crystal	symmetry	system	measured	theory	remark	result
orthorhombic NiTi₆N₄	Cmcm, orthorhombic	-	-	r²SCAN	-	volume 10.9 Å³ per atom
Cs2ThTe3	C2/m	-	-	HSE	-	energy of formation -1.42 eV per atom
MgTiFeRu2Rh3B2	P2/m	-	-	r²SCAN	-	net moment 0.00 μB per atom
BaSm2O4	Pnma	-	-	HSE	4f levels left out	calculated least direct gap 4.62 eV
Mo3Cr2MnB4	Pm	-	-	r²SCAN	-	bulk modulus 267 GPa
FeTi3S6	P-31c	-	-	r²SCAN	-	density 3.61 g/cm³; energy above competing phases 52 meV/atom; cohesive energy 4.99 eV/atom; states at Fermi level 0.12 per eV per atom
SrMg3SiN4	I41/a	temperature: 300	-	Boltzmann equation in PET-MAD, on a structure that the potential relaxed and DFT didn't	-	mean lattice thermal conductivity at 300 K by the Boltzmann equation in a learned potential 4.54 W/(m K); lattice thermal conductivity in its best direction at 300 K by the Boltzmann equation in a learned potential 4.65 W/(m K); lattice thermal conductivity in its worst direction at 300 K by the Boltzmann equation in a learned potential 4.49 W/(m K); ratio of the best direction's lattice thermal conductivity to the worst's at 300 K by the Boltzmann equation in a learned potential 1.04; mean lattice thermal conductivity with one isotope of each element at 300 K by the Boltzmann equation in a learned potential 4.58 W/(m K); mean width of the phonons, as a share of their frequency, at 300 K by the Boltzmann equation in a learned potential 1.27 %
orthorhombic HfTaC(102) surface	Pnma, orthorhombic	-	-	r²SCAN	-	surface energy 2.84 J/m²
cubic ordered Ga₀.₇₅Al₀.₂₅Sb(210) surface	P4̄3m, cubic	-	-	r²SCAN	-	surface energy 0.74 J/m²
monoclinic CaCoSi₂(101) surface	P2₁/m, monoclinic	NSP calculation	-	r²SCAN	-	surface energy 1.24 J/m²
orthorhombic Cu₈SiS₆	Pmn2₁, orthorhombic	-	-	r²SCAN	-	electronic permittivity by r2SCAN 9.47
YBiO4	P2/c	-	-	G0W0@r²SCAN (with r²SCAN's spin-orbit coupling added)	-	calculated least direct gap by G0W0 with spin-orbit coupling 2.34 eV; calculated excess of the least direct gap over the band gap by G0W0 with spin-orbit coupling 0.06 eV
trigonal Mg₃Fe₈Al	P3m1, trigonal	-	-	r²SCAN	-	net moment 1.63 μB per atom
trigonal Ba₃MnNb₂O₉	P3̄m1, trigonal	-	-	r²SCAN	-	calculated band gap 1.40 eV
monoclinic RhSnS	P2₁/c, monoclinic	temperature: 300, grain: 50	-	r²SCAN+rVV10	-	lattice thermal conductivity in its best direction at 300 K by the Boltzmann equation in r2SCAN 16.65 W/(m K); mean lattice thermal conductivity with one isotope of each element at 300 K by the Boltzmann equation in r2SCAN 16.09 W/(m K); share of the heat-carrying phonons' scattering that is by four-phonon collisions at 300 K by the Boltzmann equation in r2SCAN 2.5 %; free path beyond which half of the heat is carried at 300 K by the Boltzmann equation in r2SCAN 141.3 nm; lattice thermal conductivity along a at 300 K by the Boltzmann equation in r2SCAN 16.22 W/(m K); lattice thermal conductivity along b at 300 K by the Boltzmann equation in r2SCAN 15.37 W/(m K)
Cu2ZnSiTe2S2	P1	temperature: 300	-	r²SCAN+rVV10	-	lattice thermal conductivity along c at 300 K by the Boltzmann equation in r2SCAN 6.18 W/(m K); rise in the lattice thermal conductivity in r2SCAN with dispersion forces at 300 K with one isotope of each element 1.92 %
NaBi2FeO6	P21	-	-	r²SCAN+U	-	volume 12.7 Å³ per atom
rhombohedral Gd₃YO₆	R3̄, rhombohedral	-	-	r²SCAN	-	largest atomic moment 6.85 μB; magnetisation 0.00 T; lead of parallel spins over the best other order -4 meV per magnetic atom
monoclinic LaP₂	Cc, monoclinic	-	volume = 22.77 Å³/atom (diffraction)	r²SCANh	-	volume 23.2 Å³ per atom
cubic InNbO₃	Fd3̄m, cubic	-	-	HSE	-	energy of formation -2.13 eV per atom
monoclinic Cu₂HgGeTe₃S(010) surface	Cm, monoclinic	-	-	r²SCAN+rVV10	-	surface energy 0.51 J/m²
tetragonal BaSr₃Ti₄O₁₂	I4mm, tetragonal	-	Ba0.25Sr0.75TiO3 (alloy, Pm-3m): band gap = 3.4 eV (film, UV-vis spectrophotometry)	HSE	-	calculated band gap 3.39 eV
orthorhombic Na₂AuBi	Cmcm, orthorhombic	-	-	Meep, on r²SCAN with the gap of HSE06	-	wire-grid extinction ratio at 193 nm 10.3 dB; wire-grid transmittance at 193 nm 23 %
La2GeS	I41/amd	-	-	r²SCAN	-	free path beyond which half of the heat is carried at 300 K by the Boltzmann equation in r2SCAN 58.6 nm; share of the heat-carrying phonons' scattering that is by four-phonon collisions at 300 K by the Boltzmann equation in r2SCAN 5.8 %
Pd2InAl	P4/mmm	(102) surface	-	r²SCAN	-	work function 4.64 eV
monoclinic Ti₂V₂C₃	C2/m, monoclinic	-	-	r²SCAN	-	density 5.14 g/cm³; energy above competing phases -6 meV/atom; cohesive energy 6.75 eV/atom; states at Fermi level 0.38 per eV per atom
orthorhombic TbMn₄Si₂(130) surface	Cmmm, orthorhombic	-	-	r²SCAN	-	surface energy 1.56 J/m²
tetragonal Sr₂Rh₇P₆(101) surface	P4̄2₁m, tetragonal	-	-	r²SCAN	-	work function 3.80 eV
Mo3B	Cmcm	(011) surface	-	r²SCAN	-	work function 4.57 eV
schafarzikite-type MnSb₂O₄	-	-	-	r²SCAN	-	net moment 0.00 μB per atom
CsZnTiOF5	Imma	-	-	r²SCAN+rVV10	-	volume 15.2 Å³ per atom
hexagonal HfVB₄	P6/mmm, hexagonal	-	-	r²SCAN with the coupling to phonons	-	Sommerfeld coefficient γ in r2SCAN 5.66 mJ/(mol K²)